Calculated properties

AgGeSbO5 (C2/c) by GW (G0W0@r2SCAN) → calculated least direct gap 3.18 eV, calculated band gap with spin-orbit coupling 3.05 eV, calculated least direct gap with spin-orbit coupling 3.12 eV
HfTiO4 (I-4m2) by GW (G0W0@r2SCAN) → calculated least direct gap 4.16 eV, calculated band gap with spin-orbit coupling 3.80 eV, calculated least direct gap with spin-orbit coupling 4.15 eV [measured: HfTiO4 (orthorhombic, Pbcn): optical gap = 3.42 eV (nanostructure, nanocrystalline sputtered film, allowed indirect transition, optical transmission)]
Zr2NiRuSb2 (I-42d) by GW (G0W0@r2SCAN) → calculated least direct gap 1.05 eV, calculated band gap with spin-orbit coupling 0.79 eV, calculated least direct gap with spin-orbit coupling 1.04 eV
CuNbO3 (C2/m) by GW (G0W0@r2SCAN) → calculated least direct gap 2.31 eV, quasiparticle weight at valence top 0.66, quasiparticle weight at conduction bottom 0.75, calculated band gap with spin-orbit coupling 2.28 eV, calculated least direct gap with spin-orbit coupling 2.30 eV [measured: smallest direct gap = 2.09 eV (powder, diffuse reflectance), band gap = 2.0 eV (approximate value)]
pyrite-type OsS2, based on the r2SCAN crystal structure by G0W0@r2SCAN, plus r2SCAN's shift by spin-orbit coupling → calculated least direct gap 0.58 eV
IrSb3 (Im-3) by GW (G0W0@r2SCAN) → calculated least direct gap 0.51 eV, calculated band gap with spin-orbit coupling 0.52 eV, calculated least direct gap with spin-orbit coupling 0.52 eV
LaBi6O4(PO4)4 (P-1) by HSE06 → calculated least direct gap 1.21 eV, calculated band gap with spin-orbit coupling 0.97 eV
monoclinic Cu2GeS3 (Cc) by GW (G0W0@r2SCAN) → calculated least direct gap 1.02 eV, calculated band gap with spin-orbit coupling 1.02 eV, calculated least direct gap with spin-orbit coupling 1.02 eV [measured: band gap = 1.59 eV (exciton photoluminescence)]
TiF2 (Pc) by HSE06 → calculated least direct gap 1.83 eV
tetragonal scheelite BiVO4 by GW (G0W0@r2SCAN) → calculated least direct gap 3.37 eV, calculated band gap with spin-orbit coupling 3.16 eV, calculated least direct gap with spin-orbit coupling 3.23 eV
CoRhF6 (P-1) by HSE06 → calculated least direct gap 1.10 eV
AgCuCdGeSe4 (I-4) by GW (G0W0@HSE06) → calculated least direct gap 1.13 eV, calculated band gap with spin-orbit coupling 1.08 eV, calculated least direct gap with spin-orbit coupling 1.08 eV
tetragonal perovskite PbTiO3, based on the r2SCAN crystal structure by G0W0@r2SCAN → calculated least direct gap 4.33 eV
BiVO2(SeO3)2 (P2_1/c), based on the r2SCAN crystal structure by G0W0@r2SCAN, plus r2SCAN's shift by spin-orbit coupling → calculated least direct gap 4.24 eV
La6RhBr10 (P-1) by HSE06 → calculated least direct gap 0.62 eV
double perovskite La2MgTiO6, based on the r2SCAN crystal structure by HLE17 → calculated least direct gap 3.15 eV
K3Cu3Th2S7 (Cmcm), based on the r2SCAN crystal structure by G0W0@PBE → calculated least direct gap 2.73 eV [measured: optical gap = 2.49 eV (at an unstated temperature, by optical spectroscopy)]
RbLiPa2Te5 (I4/mcm) by HSE06 → calculated least direct gap 0.20 eV
cubic pyrochlore AgSbO3, based on the r2SCAN crystal structure by G0W0@r2SCAN → calculated least direct gap 2.74 eV [measured: optical gap = 2.3 eV (at room temperature, by spectroscopic ellipsometry, on a polished pressed pellet)]
Sr7Y6F31 (R3) by HSE06 → calculated least direct gap 1.72 eV
potassium electro-sodalite (K4Al3Si3O12) by HSE06 → calculated least direct gap 0.91 eV
SrAg2GeS4 (I222) by GW (G0W0@r2SCAN) → calculated least direct gap 2.17 eV, calculated band gap with spin-orbit coupling 1.74 eV, calculated least direct gap with spin-orbit coupling 2.17 eV [measured: SrAg2GeS4 (tetragonal Ag2BaGeS4 type, I-42m): band gap = 1.73 eV (powder, diffuse reflectance)]
Na2CuP (Cmcm) by GW (G0W0@r2SCAN) → calculated least direct gap 1.64 eV, quasiparticle weight at conduction bottom 0.76, calculated band gap with spin-orbit coupling 1.47 eV, calculated least direct gap with spin-orbit coupling 1.63 eV
Cu2CdO4 (I4_1/a) by GW (G0W0@r2SCAN) → calculated least direct gap 1.19 eV, calculated band gap with spin-orbit coupling 1.19 eV, calculated least direct gap with spin-orbit coupling 1.19 eV